With r2SCAN+U, we obtain for BiCo$_4$O$_8$ (C2/m, No. 12) a bismuth electric field gradient (V$_{zz}$) of -28.4 ×10²¹ V/m², a quadrupole asymmetry parameter for bismuth of 0.46, a magnitude of the Bi quadrupole coupling constant of 290 MHz and a maximum bismuth nuclear quadrupole resonance (NQR) frequency of 47.5 MHz.

Calculations on SrNi4Zn8 (I4/mmm) with r²SCAN yield a shear modulus μ of 37.3 GPa, an E of 100 GPa, a Poisson ratio of 0.34, a mass density of 7.58 g/cc, a bulk modulus (K) of 107 GPa and a universal anisotropy index (5G_V/G$_R$ + K$_V$/K$_R$ − 6) of 1.7.

With r²SCAN, we obtain for LiSn (P2/m, No. 10) an avg. Bader vol. (Li) of 3.9 Å³ and an avg. Bader vol. (Sn) of 37.2 Å³.

Calculations on S$_3$Y$_2$ (P2$_1$/m, No. 11) with r²SCAN yield an electron mass parallel to the b-axis of 0.44 m_e, an electron effective mass at 3° from c* of 0.97 m_e and an effective electron mass at 3° to the a direction of 2.2 m_e.

With r²SCAN, we obtain for Au$_4$MnTi (P4/mmm, No. 123) a total magnetic moment per atom of 0.56 μ_B/atom.

With r²SCAN, we obtain for AsTiY (P4/nmm, No. 129) an Y-4d N(E$_F$) per eV per Y atom of 0.62, a Ti-3d N(E$_F$) per eV per Ti atom of 0.86, an As-4s N(E$_F$) per eV per As atom of 0.005 and an As-4p N(E$_F$) per eV per As atom of 0.036.

Calculations on BrCl$_4$Pb$_2$Tl (C2/m, No. 12) with r2SCAN shifted to the HSE06 gap+SOC yield a refractive index at 589 nm at 16° to the c axis of 2.28, an index of refraction along b at a wavelength of 589 nm of 2.41 and a 589 nm refractive index along an indicatrix axis inclined at 36° to a of 2.42.

With r2SCAN+rVV10, we obtain for Au$_2$Bi$_4$Pt (Cmmm, No. 65) a calculated band gap of 0.00 eV.

With r²SCAN, we obtain for LiPdGa2 (Fm-3m) a volume of 14.2 Å³/atom. In experiments on it, the volume is 13.87 Å³/atom (diffraction).

Calculations on ordered Sr$_3$Mg$_{0.5}$Zn$_{0.5}$ (I4/mmm, No. 139) with r²SCAN yield an elastic stiffness constant C$_{11}$ of 26.9 GPa, an elastic stiffness constant C$_{12}$ of 8.7 GPa, an elastic stiffness constant C$_{13}$ of 10.9 GPa, an elastic stiffness constant C$_{33}$ of 26.0 GPa, an elastic stiffness constant C$_{44}$ of 10.7 GPa and an elastic stiffness constant C$_{66}$ of 12.5 GPa.

With r²SCAN, we obtain for NiSiSr (P2$_1$/c, No. 14) an elastic stiffness constant C$_{11}$ of 81.4 GPa, an elastic stiffness constant C$_{12}$ of 25.4 GPa, an elastic stiffness constant C$_{13}$ of 40.8 GPa, an elastic stiffness constant C$_{22}$ of 75.2 GPa, an elastic stiffness constant C$_{23}$ of 45.4 GPa and an elastic stiffness constant C$_{33}$ of 111 GPa.

With r²SCAN, we obtain for O$_{13}$Ta$_6$ (C2/m, No. 12) a bare plasma frequency ω$_{pl}$ of 2.80 eV, a r.m.s. Fermi speed of 3.55 ×10⁵ m/s, a resistivity–mean free path product (ρλ) of 25.7 ×10⁻¹⁶ Ω m², a lowest free-carrier plasma energy of 0.73 eV, a maximum plasma frequency of 4.28 eV and a best-axis ρλ of 11.9 ×10⁻¹⁶ Ω m².

Calculations on AsCeCuH (P$\bar{3}$m1, No. 164) with r²SCAN yield a C$_{abs}$/V of a small sphere in water (400–700 nm) of 12 μm²/μm³ and a C$_{abs}$/V of a small sphere in water (700–1350 nm) of 2.6 μm²/μm³.

Calculations on Al$_2$CrF$_9$ (P$\bar{3}$m1, No. 164) with r2SCAN+U yield a volume of 12.3 Å³/atom.

With r2SCAN+U+rVV10, we obtain for Br$_4$CoCu$_2$ (I$\bar{4}$2m, No. 121) a rate of change of the band gap with pressure of -19.6 meV/GPa, a calculated ∂E$_g$/∂(ln V) of 0.58 eV, a calculated derivative of the smallest direct gap with respect to ln V of 0.35 eV, a logarithmic volume derivative of the magnetic moment of 0.03 and a bulk modulus (K) of 29.4 GPa.

Calculations on B$_4$C$_3$Ni$_4$Y$_3$ (I4/mmm, No. 139) with r²SCAN yield a mean atoms-in-molecules (AIM) charge on Y of 1.87 e, a mean atoms-in-molecules (AIM) charge on Ni of -0.14 e, a mean atoms-in-molecules (AIM) charge on B of 0.49 e and a mean atoms-in-molecules (AIM) charge on C of -2.33 e.